Calculated properties

Compound  Symmetry  Case  Functional  Remark  Cell volume per atom [Å³/atom]  measured
orthorhombic CaLaCu2Ge4  Amm2, No. 38  -  PET-OMat-S (machine-learned potential)  -  20.1  -
tetragonal TaNb2WGa2  P4mm, No. 99  1/1 SL  PBEsol  -  16.4  -
monoclinic Hf3Ti3Al2  P2_1/m, No. 11  2/2 SL  r2SCAN  -  18.5  -
rhombohedral ZnCN2  R-3m, No. 166  -  r2SCAN  -  10.6  ZnCN2 (I-42d): volume 13.16 Å³/atom (293 K, diffraction)
hexagonal AgAuIn4  P-6m2, No. 187  3/3 SL  PET-OMAD-S (machine-learned potential)  -  22.2  -
WC-type MoN  P-6m2  -  AM05  -  9.9  MoN (P63mc): volume 10.01 Å³/atom (diffraction)
monoclinic BaNiPdGa  P2_1/m, No. 11  2/2 SL  PBEsol  -  21.9  -
monoclinic Zr2SiGe  P2_1/c, No. 14  2/2 SL  PBEsol  -  17.8  -
tetragonal Hf2Fe2Ir2AlGa  P-4m2, No. 115  1/1 SL  HSE06  -  14.5  -
rhombohedral SbInO3  R3c, No. 161  -  OFR2  -  15.2  -
monoclinic Co2Ni3Pt3Al4  Pm, No. 6  1/1 SL  EAM (force field)  doubtful: it relaxed to a cell whose proportions differ from the given one's by over 8%  13.5  -
monoclinic Pb3S2I2  C2/m, No. 12  -  PBEsol  -  33.8  -